With GGA-PBE, we obtain for YSc2Al2N5 (space group R3m) a CBM effective mass of 0.32 m₀.

With PBE+D3(BJ), we obtain for alpha-PbO (space group P4/nmm) a CBM effective mass of 0.31 m₀.

With GGA-PBE, we obtain for ordered Cd$_{0.6}$Zn$_{0.4}$S (space group R3m) a CBM effective mass of 0.13 m₀.

With GGA-PBEsol, we obtain for 1:2 ordered perovskite barium magnesium niobate (external pressure of 2.5 GPa) a CBM effective mass of 0.72 m₀.

With r2SCAN meta-GGA, we obtain for tetragonal Ruddlesden-Popper Sr3Hf2O7 (space group I4/mmm) (at 6 GPa) a CBM effective mass of 0.50 m₀.

With GGA-PBE, we obtain for ZrSiC$_2$ (space group P3m1) (remark: doubtful) a CBM effective mass of 0.78 m₀.

With RPBE, we obtain for Hf$_2$SrBaO$_6$ (space group P4/mmm) a CBM effective mass of 0.47 m₀.

With r2SCAN meta-GGA, we obtain for Sr2HfTiO6 (space group P4/mmm) (remark: doubtful) a CBM effective mass of 0.71 m₀.

Calculations on SnSi$_2$ (space group Imm2) with GGA-PBE (remark: doubtful: the gap is so narrow that the bands may be inverted) yield a CBM effective mass of 0.23 m₀.

With r2SCAN meta-GGA, we obtain for Sb$_2$WO$_6$ (space group Aea2) (-1% (010) biaxial strain) (remark: doubtful) a CBM effective mass of 1.14 m₀.

Calculations on Zn$_6$SSe$_5$ (space group R3) with optB88-vdW yield a CBM effective mass of 0.10 m₀.

With GLLB-SC, we obtain for ZrSi$_3$O$_8$ (space group C2/m) a CBM effective mass of 1.22 m₀.

Calculations on K2SbNbO6 (space group Pm) (+3% shear strain between [100] and [010]) with GGA-PBEsol (remark: doubtful: it relaxed to a cell whose proportions differ from the given one's by over 8%) yield a CBM effective mass of 0.25 m₀.

With GGA-PBEsol, we obtain for ordered Sn$_{0.2}$Si$_{0.8}$C (space group I$\bar{4}$m2) a CBM effective mass of 0.29 m₀.

Calculations on MgSnN2 (space group P-4m2) with GGA-PBE yield a CBM effective mass of 0.11 m₀.

Calculations on InPS$_2$Te$_2$ (space group C2) (-1% (001) biaxial strain) with PBE+D3(BJ) (remark: doubtful: the gap is so narrow that the bands may be inverted) yield a CBM effective mass of 0.37 m₀.

With DFT-LDA, we obtain for AlBaSiH (space group P3m1) (+1% (0001) biaxial strain) a CBM effective mass of 0.25 m₀.

Calculations on Sb$_4$S$_4$BrI$_3$ (space group Pm) (uniaxial strain ∥ [001]: +1%, transverse dimensions constant) with PBE+D3 yield a CBM effective mass of 0.34 m₀.

With WC, we obtain for AlInO$_3$ (space group C2/m) a CBM effective mass of 0.28 m₀.

Calculations on ordered AlSe$_{0.5}$S$_{0.5}$ (space group P3m1) (+4.5% (0001) biaxial strain) with PBE+D3(BJ) yield a CBM effective mass of 0.46 m₀.

Calculations on ordered In$_{0.25}$Ga$_{0.75}$N (space group Pm) (+2% [010] uniaxial strain) with SCAN yield a CBM effective mass of 0.13 m₀.

With DFT-LDA, we obtain for thortveitite-type scandium disilicate (+2% (001) biaxial strain) a CBM effective mass of 2.03 m₀.

Calculations on hexagonal potassium antimonide with PBE+D3(BJ) yield a CBM effective mass of 0.12 m₀.

Calculations on InGaP2 (space group R3m) (-1% biaxial strain in the (0001) plane) with GGA-PBE yield a CBM effective mass of 0.07 m₀. In experiments on InGaP2 (alloy, F-43m), the electron mass is 0.092 m_e (film, optically detected cyclotron resonance).